Calculated properties

Task: estimate the PBE result for ordered Hf0.5Zr0.5O2 (P-4m2, no. 115) (at a pressure of 3 GPa).
Answer: lattice parameter a 3.590 angstrom, length of lattice vector c 5.208 angstrom, theoretical density 8.253 g/cc, average nearest-neighbour interatomic distance 2.071 angstrom and mean Zr-site bond distance (CN = 4) 2.076 angstrom

Task: estimate the LDA result for CuWMoAl (F-43m, no. 216) (in the TiWMoAl lattice).
Answer: density of states within about 0.2 eV of the Fermi energy 0.567 states/eV per atom and mean Fermi speed 5.058 10⁵ m/s

Q: What does PBEsol give for CoSi2 (I4/mmm) (at 4 GPa)?
A: The volume is 11.5 Å^3/atom.
When CoSi2 (Fm-3m) at ambient pressure is measured, the volume is 12.87 Å³/atom (diffraction).

Q: What does SevenNet-l3i5 (machine-learned potential) give for Si5C3Ge2 (P3m1, no. 156)?
A: The volume is 13.8 Å^3/atom.

Task: estimate the PBE result for CaMg7Ge4 (P-43m).
Answer: E_form -0.30 eV atom⁻¹

Q: What does rSCAN give for RuWMo2 (Fm-3m, no. 225) (in the NbWMo2 lattice)?
A: The theoretical E_gap is 0.00 eV.

Q: What does LDA give for ordered In0.5Ga0.5Se (R3m, no. 160) (uniaxially strained by +4.5% along [1-100]) (remark: without LO-TO splitting)?
A: The highest phonon wavenumber at q = 0 (without LO–TO splitting) is 264 cm^-1.

Task: estimate the LDA result for Ba4TiSn3O12 (Im-3m, no. 229) (remark: doubtful: it includes the strain energy of another functional's geometry).
Answer: E_form -2.86 eV atom⁻¹

Task: estimate the optB88-vdW result for alpha-Bi2Se3 ((0001) biaxial strain, ε = -1%).
Answer: volume 30.1 Å^3/atom
In the lab, unstrained Bi2Se3 (R-3m) shows a volume of 28.38 Å³/atom (diffraction).

Q: What does LDA give for ordered Ge0.25Si0.75O2 (C2/m, no. 12) (uniaxially strained by +1% along [001])?
A: The lattice parameter a is 8.382 angstrom, the b lattice parameter is 5.443 angstrom, the length of lattice vector c is 4.264 angstrom, the theoretical density is 4.864 g/cc, the average nearest-neighbour interatomic distance is 1.771 angstrom and the shortest bond length from Si to its first coordination sphere is 1.756 angstrom.

Q: What does PET-MAD-S 1.6 (machine-learned potential) give for SbGaAlP3 (Imm2)?
A: The volume is 23.4 Å^3/atom.

Task: estimate the HSE06 result for HfSiSe (P4/nmm, no. 129) (in the HfSiTe lattice).
Answer: theoretical E_gap 0.00 eV

Q: What does r²SCAN give for TiGe (P63/mmc, no. 194)?
A: The B0 is 88 GPa.

Task: estimate the LDA result for PbCd4S4Se (I-4m2, no. 119).
Answer: theoretical E_gap 0.96 eV

Q: What does PBE give for Fe2Co2Pt (I4mm) (remark: doubtful: it includes the strain energy of another functional's geometry)?
A: The E_form is -0.04 eV atom⁻¹.

Task: estimate the GLLB-SC result for CdZnTeSe (R3m) (+3.6% shear strain between [1-100] and [0001]).
Answer: theoretical E_gap 1.46 eV

Q: What does PBE give for ScRu (Pm-3m, no. 221) (in the ScPt lattice)?
A: The theoretical E_gap is 0.00 eV.

Task: estimate the PBE+U result for Sr5V2BiO10 (Cm, no. 8).
Answer: lattice parameter a 7.822 angstrom, b lattice parameter 7.773 angstrom, length of lattice vector c 9.749 angstrom and β (conventional cell) 113.6 degrees

Task: estimate the r²SCAN result for ordered Ta0.5Nb1.5AsN (Pmm2, no. 25).
Answer: volume 14.2 Å^3/atom

Task: estimate the PBE result for AlNbCSi (R3m, no. 160) (in the VNbCSi lattice).
Answer: average nearest-neighbour interatomic distance 2.239 angstrom and mean Al-site bond distance (CN = 3) 2.028 angstrom

Q: What does PBEsol give for VZr (Pm-3m) (-1.2% uniaxial strain along [001])?
A: The theoretical density is 6.485 g/cc, the average nearest-neighbour interatomic distance is 2.870 angstrom, the shortest bond length from V to its first coordination sphere is 2.870 angstrom, the longest V–X distance (X = first-shell neighbor) is 2.870 angstrom and the ⟨ε⊥⟩ is 0.450 %.

Q: What does PBEsol give for CoFeN2 (P-4m2) (+1.6% biaxial strain in the (001) plane)?
A: The lattice parameter a is 3.004 angstrom, the length of lattice vector c is 4.119 angstrom, the theoretical density is 6.378 g/cc, the average nearest-neighbour interatomic distance is 1.814 angstrom, the shortest bond length from Fe to its first coordination sphere is 1.807 angstrom and the longest Fe–X distance (X = first-shell neighbor) is 1.807 angstrom.

Task: estimate the PBE result for ordered WGe0.5Si0.5O4 (P3m1, no. 156) (remark: doubtful).
Answer: density of states within about 0.4 eV of the Fermi energy 0.269 states/eV per atom

Q: What does HSE06 give for ordered AlAs0.5P0.5 (P-4m2, no. 115) (uniaxially strained by -1.5% along [110]) (remark: doubtful: it includes the strain energy of another functional's geometry)?
A: The total energy per atom referenced to zero strain is 1.413 meV/atom.

Task: estimate the PBEsol result for CdHgSeTe (R3m).
Answer: theoretical density 6.862 g/cc, average nearest-neighbour interatomic distance 2.697 angstrom, lattice parameter a 4.467 angstrom, length of lattice vector c 21.83 angstrom and mean Cd-site bond distance (CN = 4) 2.721 angstrom

Q: What does PBE give for cubic Ba2YTaO6 (uniaxially strained by -2% along [110])?
A: The lowest optical phonon frequency at Γ (imaginary shown as negative) is -97.91 cm^-1, the average electronic part of the relative permittivity is 4.612 and the directionally averaged long-wavelength refractive index is 2.147.

Q: What does revPBE give for L12 FePd3 (Pm-3m, no. 221)?
A: The DOS(EF) is 0.652 states/eV per atom, the mean Fermi speed is 3.176 10⁵ m/s, the spin polarisation in the vicinity of the Fermi level is -47.16 % and the maximum atom-resolved spin moment is 3.392 μB.
In experiments on it, the ordered moment is 2.73 μB (ordered AuCu3 type, for Fe).

Task: estimate the PET-OMat-S (machine-learned potential) result for CaZrMn4Si4 (C2/m) (remark: without LO-TO splitting).
Answer: highest phonon wavenumber at q = 0 (without LO–TO splitting) 429 cm^-1

Task: estimate the GW (G0W0@LDA) result for Janus SnSSe ((0001) biaxial strain, ε = -1.5%).
Answer: theoretical minimum direct band gap 1.738 eV

Task: estimate the LDA result for orthorhombic PdS2.
Answer: volume 17.7 Å^3/atom
In the lab, it shows a volume of 18.99 Å³/atom (diffraction).

Task: estimate the WC result for ordered In0.2Ga0.8P (Imm2, no. 44) (uniaxially strained by +4.5% along [100]).
Answer: harmonic mean of the directional hole effective masses 0.163 m₀

Q: What does PBEsol give for ordered Zr0.25Ti0.75Si (Pmmm, no. 47) (uniaxially strained by +2% along [100])?
A: The longest Ti–X distance (X = first-shell neighbor) is 2.888 angstrom and the ⟨ε⊥⟩ is -0.793 %.